First-principles data

formula  symmetry  system  theory  remark  calculated band gap [eV]  experimental value
BSi₂Ti₆  P6̄2m  -  PW91  -  0.00  -
C₁₀GeSi₁₂Sn  Amm2  -  DFT (LDA)  -  0.00  -
ordered ThSi₀.₅Ge₀.₅  Pmc2₁  -  r2SCAN+SOC  -  0.00  -
InO₃Sc  R3̄  -  DFT (LDA)  -  3.24  -
sellaite (F₂Mg)  -  (001) face, 10.7 Å thick layer  DFT-PBEsol  -  6.09  bulk F2Mg (P42/mnm): band gap = 12.4 eV (reflectance)
ordered InSe₀.₅S₀.₅  P3m1  ultrathin sheet, 1L  HSE06@PBE  -  2.46  -
BaCu2As2  -  (101) film, about 8 Å thick (on the ordered crystal's own axes), with Sb for the outermost As  optB88-vdW  -  0.00  -
Co2Al  P-3m1  -  DFT-r2SCAN  -  0.00  -
rhombohedral BaO₃Ti  -  -  DFT-r2SCAN  -  3.08  BaO3Ti (perovskite): band gap = 3.2 eV (approximate, undoped)
MnP-type ZrTe  Pnma  (010) surface, 9.3 Å film  DFT-PBEsol  -  0.00  -
ZrCl4  P2/c  -  DFT-HSE06  -  4.85  -
BrCl₅Cs₂Tl₂  I4mm  -  DFT-HSE06  -  1.32  -
half-Heusler HfNiSi  -  -  GW (G₀W₀@PBE)  -  1.19  -
Ir  -  (110) face, 6.8 Å thick layer  DFT-PBE  -  0.00  bulk Ir (fcc, Fm-3m): band gap = 0 eV (a metal, no gap)
CdMg₃O₈Pb₂  R3̄m  -  DFT (LDA)  -  0.00  -
AlGaIn₂N₄  P3m1  -  DFT-PBE  -  0.57  -
S₃W  P4/ncc  -  HSE06@PBE  -  1.40  -
CuAu-ordered Ga2AsP  P-4m2  -  DFT-PBE  -  0.80  GaP0.5As0.5 (alloy, F-43m): band gap = 2.05 eV
Au₇Cs₄Sn₂  R3̄m  -  PBE+D3(BJ)  -  0.00  -
CoMnScTa  P4mm  (110) face, 6.5 Å thick layer  DFT-r2SCAN  doubtful  0.00  -
ordered Mo₀.₅W₀.₅Se₂  C2/m  -  HSE06@PBE  -  1.24  Mo0.5W0.5Se2 (monolayer, P63/mmc): optical gap = 1.57 eV (monolayer, 300 K, photoluminescence)
rhombohedral S₂W  -  ultrathin sheet, 1L  HSE06@PBE  -  2.46  S2W (R3m): optical gap = 2.12 eV (nanostructure, 1 layer, 12 K, reflection contrast)
Zn8Se2Te3S3  Pm  -  HSE06+D3(BJ)  -  1.87  -
ordered Ge₀.₅Si₀.₅O₂  C222₁  (110) face, 5.1 Å thick layer  PBE+D3  -  4.13  -